[r2SCAN] PbBr2 [Pnnm]: magnetization M = 0.0 μB per atom
[HSE06] RbKPdTe2 [Imm2]: theoretical bandgap energy = 1.0 eV
[HSE06] BiPO4 [P21/m]: theoretical bandgap energy = 5.2 eV [lab value: band gap = 4.54 eV (powder, diffuse reflectance)]
[r2SCAN+D3] Sr2OsH6 [Fm-3m]: volumetric mass density = 5.69 g cm⁻³, energy relative to competing phases = -244 meV/atom
[HSE06] K2InBr3 [Cmcm]: theoretical bandgap energy = 2.1 eV
[r2SCAN] K2Au [I4/mcm]: smallest principal plasma frequency ħω_p = 2.29 eV, flat-surface solar absorptance = 59 %, Q_LSP (−ε′/ε″) at 633 nm = 0.00, optical reflectivity at a wavelength of 633 nm = 38 %, luminous transmittance in daylight (10 nm film) = 73 %
[HSE06] hollandite TiO2 [I4/m]: theoretical minimum direct band gap = 4.25 eV [lab value: TiO2 (anatase, I41/amd): smallest direct gap = 3.98 eV (experiment quoted from earlier work)]
[r2SCAN] K3Lu(BO3)2 [P-3m1]: E_f = -2.7 eV per atom
[r2SCAN] PbCrSe2 [Cmcm]: average electron effective mass = 0.47 mₑ
[r2SCAN, Reuss's bound at 300 K] Zr3B4C [R-3m]: bulk modulus (Reuss bound) at 300 K calculated with r²SCAN = 228.1 GPa
[PBEsol] Sc3Al3Ge2Si [P-62m]: volumetric mass density = 4.18 g cm⁻³, density of states at the Fermi energy = 0.40 per eV per atom
[linear response in PBEsol] LaPdSi3 [I4mm]: λ_ep = 0.40 [lab value: electron–phonon coupling constant = 0.51 (polycrystal, by McMillan's formula, from Tc and Debye temperature)]
[r2SCAN, from the optical spectrum] LiSc2O3 [Cmmm]: plasma frequency of the conduction electrons = 4.58 eV
[Boltzmann equation in PET-MAD, on a structure that the potential relaxed and DFT didn't] Hg2CdTe2Br2 [I212121], temperature: 300: directionally averaged lattice contribution to the thermal conductivity at 300 K (MLFF + BTE) = 0.27 W/m-K, largest principal value of the lattice thermal conductivity tensor at 300 K (machine learning interatomic potential, phonon BTE) = 0.28 W/m-K, Boltzmann-transport lattice thermal conductivity κ_l along the poorest-conducting direction at 300 K from a machine-learned force field = 0.25 W/m-K, anisotropy factor κ_lat(max)/κ_lat(min) at T = 300 K from the BTE with MLIP force constants = 1.16, isotropic average of κ_l at 300 K in the absence of isotopic disorder (MLFF-based Boltzmann transport calculation) = 0.27 W/m-K, phonon ⟨Γ/ω⟩ at 300 K (MLIP, BTE) = 6.5 %
[HSE06] SiTe [Cmc21]: theoretical bandgap energy = 1.0 eV [lab value: SiTe (amorphous): optical gap = 1.24 eV (mobility edge to mobility edge transition, pump-probe reflectivity)]
[rev-vdW-DF2] Lu2NBr2 [P-3m1]: magnetization M = 0.0 μB per atom
[r2SCAN] LiCaAg [Pnma]: smallest principal plasma frequency ħω_p = 4.03 eV, flat-surface solar absorptance = 22 %, Q_LSP (−ε′/ε″) at 350 nm = 1.33, optical reflectivity at a wavelength of 350 nm = 57 %, luminous transmittance in daylight (10 nm film) = 52 %, reflectivity difference ΔR between polarisations at λ = 350 nm = 4 points
[r2SCAN+rVV10] Rb2SiTe3 [C2/m]: magnetization M = 0.0 μB per atom
[r2SCAN] CeMgNi4 [F-43m]: magnetization M = 0.0 μB per atom
[r2SCAN+rVV10] AgSnF5 [I-4]: theoretical Kane parameter E_p for the transition across the lowest direct bandgap = 0.06 eV
[r2SCAN with independent particles and HSE06's gap, where absorption reaches 1 per μm] K2ZrSe3 [C2/m]: E(α = 1 μm⁻¹) = 2.34 eV
[r2SCAN+rVV10] Cs2MgH4 [C2/m]: E_f = -0.3 eV per atom
[r2SCAN+rVV10] La3Th2 [R-3m]: E_f = 0.0 eV per atom
[r2SCAN+rVV10, averaged at 300 K] CuAlBr4 [P-42c]: average hole effective mass = 4.96 mₑ